Calculated properties

| Crystal | Symmetry | experiment | Theory | Average volume per atom [A^3/atom] |
|---|---|---|---|---|
| Mg$_{2}$CrTa$_{2}$O$_{8}$ | P$\bar{1}$, triclinic | - | r2SCAN+U | 11 |
| Y$_{3}$ZnAl$_{3}$Si$_{2}$ | P$\bar{6}$2m, hexagonal | - | DFT (r2SCAN) | 20 |
| SrPdAuZn | R3m | - | DFT (r2SCAN) | 23 |
| double perovskite Ba2CoMoO6 | - | volume 13.22 Å³/atom (diffraction) | r2SCAN+U | 13 |
| Sr$_{2}$FeVO$_{6}$ | P4/mmm, tetragonal | - | r2SCAN+U | 12 |
| Au$_{2}$Sb$_{3}$ | R$\bar{3}$m, rhombohedral | - | DFT (r2SCAN) | 24 |
| HfAu$_{2}$Zn | Fm$\bar{3}$m, cubic | - | DFT (r2SCAN) | 17 |
| NaCeSn2Br8 | P2/m | - | r2SCAN+U | 35 |
| BaCu$_{2}$As$_{2}$ | P4/mmm, tetragonal | - | DFT (r2SCAN) | 21 |
| In$_{5}$Ga$_{5}$Sn | P$\bar{6}$m2, hexagonal | - | DFT (r2SCAN) | 23 |
| Pd2Pt4Ag | C2/m | - | DFT (r2SCAN) | 15 |
| TiPdCuZn | F$\bar{4}$3m, cubic | - | DFT (r2SCAN) | 14 |